Calculated properties

Q: What does PBE give for Zr2LaNaO6 (No. 123)?
A: The lowest zone-center optical phonon frequency (negative if imaginary) is -95.15 cm-1.

Task: estimate the optB88-vdW result for ordered Hg0.5Zn0.5O (No. 156) (remark: doubtful: it includes the strain energy of another functional's geometry).
Answer: formation enthalpy -0.93 eV atom⁻¹

Task: estimate the SevenNet-0+D3(BJ) (machine-learned potential) result for cubic TaNaO3 (+1.5% [001] uniaxial strain).
Answer: strain energy E_s 3.443 meV per atom and uniaxial stress (tension positive) 5.794 GPa

Task: estimate the WC result for zinc-blende AlP.
Answer: v_L (polycrystal) 7.947 km/s, transverse sound velocity v_t of the polycrystalline aggregate 4.413 km/s and θ_D from elastic constants 534.8 K
When it is measured, the Debye temperature is 687 K (300 K).

Q: What does r2SCAN give for wurtzite ZnTe?
A: The average volume per atom is 28.6 Å^3/atom.
Experimentally, it has a volume of 27.59 Å³/atom (diffraction).

Q: What does PBEsol give for YSc6InN8 (C2/m) (+3% biaxial strain in the (001) plane, other dimensions held)?
A: The reciprocal of the direction-averaged inverse hole effective mass is 0.385 m0, the strain energy E_s is 28.92 meV per atom and the mean in-plane stress (negative in compression) is 12.44 GPa.

Task: estimate the PBEsol result for Se (No. 221) (remark: doubtful: it includes the strain energy of another functional's geometry).
Answer: ΔE (vs. P3121 phase) 95.56 meV per atom

Q: What does r2SCAN give for HfZrGe2O8 (C222)?
A: The formation enthalpy is -2.66 eV atom⁻¹.

Q: What does LDA give for a sheet of PbSe (+1% biaxial strain in its plane)?
A: The electron effective mass m* is 0.11 m0.

Task: estimate the PBE result for Ni3Ho2Ge2 (No. 51).
Answer: lattice parameter a 9.029 Å, length of lattice vector b 3.985 Å and c lattice constant 6.661 Å

Task: estimate the PBEsol result for 4H-RuBaO3 (No. 194) (biaxial ε_∥ = +1%, (0001) plane).
Answer: lattice parameter a 5.732 Å, c lattice constant 9.381 Å, crystal density 7.127 g cm⁻³, average distance from each atom to its closest neighbor 2.162 Å, minimum first-shell distance around O 1.983 Å and longest O–X distance (X = first-shell neighbor) 1.990 Å
Measurements on unstrained RuBaO3 (4-layer polytype, P63/mmc) find a = 5.732, c = 9.506 Å (synchrotron X-ray powder diffraction).

Task: estimate the PBE result for Pb2TiMoO6 (Fm-3m).
Answer: average volume per atom 12.8 Å^3/atom

Task: estimate the WC result for a nanosheet of Sc2SnTe4.
Answer: theoretical direct band gap 0.900 eV

Q: What does PBEsol give for ScGaMgO4 (R3m)?
A: The crystal density is 4.282 g cm⁻³, the average distance from each atom to its closest neighbor is 1.971 Å, the lattice parameter a is 3.299 Å, the c lattice constant is 25.05 Å and the average nearest-neighbor distance at the 6-coordinate Sc site is 2.148 Å.

Q: What does MACE-MPA-0 (machine-learned potential) give for V2Ti3CN4 (No. 166)?
A: The formation enthalpy is -1.34 eV atom⁻¹.

Q: What does PBEsol give for Zr2SnBaO6 (No. 25)?
A: The θ_D from elastic constants is 445.5 K.

Q: What does PET-OMat-S (machine-learned potential) give for MnCdSe2 (No. 6) (under biaxial strain of +3% in the (100) plane, other dimensions fixed)?
A: The strain energy E_s is 15.60 meV per atom and the mean in-plane stress (negative in compression) is 2.834 GPa.

Task: estimate the LDA result for Zn3Cd3STe5 (No. 8) (biaxial ε_∥ = -0.5%, (001) plane).
Answer: electron effective mass m* 0.08 m0

Task: estimate the PBE result for ordered Hg0.5Zn0.5S (No. 8) (biaxial ε_∥ = -0.8%, (001) plane).
Answer: reciprocal of the direction-averaged inverse hole effective mass 0.177 m0, strain energy E_s 0.813 meV per atom and mean in-plane stress (negative in compression) -0.633 GPa

Q: What does r2SCAN give for NiPdGeSi (No. 6)?
A: The density of states within about 0.4 eV of the Fermi energy is 0.271 states/eV per atom.

Task: estimate the PBE result for cubic AlLaO3 (No. 221) (remark: without LO-TO splitting).
Answer: highest phonon wavenumber at q = 0 (without LO–TO splitting) 644 cm-1

Task: estimate the MACE-MPA-0 (machine-learned potential) result for SnCuAg2 (No. 156).
Answer: G_Hill 13.47 GPa, E_Hill 37.86 GPa, elastic modulus C11 78.71 GPa, elastic modulus C12 58.50 GPa, elastic modulus C13 57.08 GPa and elastic modulus C33 101.0 GPa

Q: What does HSEsol give for ordered AlAs0.5P0.5 (No. 156)?
A: The theoretical direct band gap is 2.585 eV.

Task: estimate the PET-MAD-S 1.6 (machine-learned potential) result for Ge7C (No. 156).
Answer: G_Hill 47.32 GPa, E_Hill 117.9 GPa, elastic modulus C11 140.6 GPa, elastic modulus C12 48.93 GPa, elastic modulus C13 34.98 GPa and elastic modulus C33 179.5 GPa

Q: What does HSE06@PBE give for a nanosheet of Mo2W2S5Se3 (uniaxial strain ε_yy = +1.2%, y in-plane and ⊥ shortest lattice vector) (remark: doubtful)?
A: The CBM depth below vacuum is 3.42 eV.

Task: estimate the SevenNet-l3i5 (machine-learned potential) result for B2 GaNi (remark: without LO-TO splitting).
Answer: highest phonon wavenumber at q = 0 (without LO–TO splitting) 189 cm-1

Q: What does PBE+D3(BJ) give for HgCaMg2O4 (No. 160) (under 15 GPa)?
A: The electron effective mass m* is 0.43 m0.

Task: estimate the rigid-ion Morse (force field) result for ordered Mg0.5Zn0.5O (No. 156).
Answer: bulk modulus B 134 GPa

Q: What does PBEsol give for Bi2RuFeO6 (R3) (+3% biaxial strain in the (0001) plane)?
A: The electronic density of states at the Fermi level N(E_F) is 0.564 states/eV per atom, the largest atomic spin magnetic moment is 3.617 Bohr magnetons, the strain energy E_s is 16.38 meV per atom and the mean in-plane stress (negative in compression) is 7.497 GPa.

Task: estimate the LDA result for Pt3PdGeSi3 (Pm) (-1% uniaxial strain along [100]).
Answer: lattice parameter a 5.514 Å, length of lattice vector b 3.599 Å, c lattice constant 5.976 Å, crystal density 11.88 g cm⁻³, average distance from each atom to its closest neighbor 2.416 Å and minimum first-shell distance around Pt 2.395 Å

Q: What does PBEsol give for Ni2YSi2 (No. 139)?
A: The lowest zone-center optical phonon frequency (negative if imaginary) is 139.6 cm-1.

Task: estimate the SCAN result for NbZrPb2O6 (No. 107).
Answer: density of states within about 0.2 eV of the Fermi energy 0.404 states/eV per atom